Task: estimate the DFT-r2SCAN result for orthorhombic Ca$_2$PtO$_4$ in Cmmm (pressure: 6 GPa).
Answer: volume 13.8 Å^3/atom

Q: What does DFT-HSE06 give for cubic ZrB$_{12}$ in Fm$\bar{3}$m (-1% biaxial strain parallel to (001))?
A: The volume is 7.6 Å^3/atom.
In the lab, unstrained ZrB12 (Fm-3m) shows a volume of 7.81 Å³/atom (140 K, diffraction).

Q: What does DFT-PBEsol give for monoclinic Sc$_2$Cu$_6$Ge in C2/m (pressure: 6 GPa)?
A: The volume is 13.6 Å^3/atom.

Task: estimate the DFT-PBEsol result for tetragonal TiFe$_2$Ga$_5$ in I4/mmm.
Answer: volume 13.6 Å^3/atom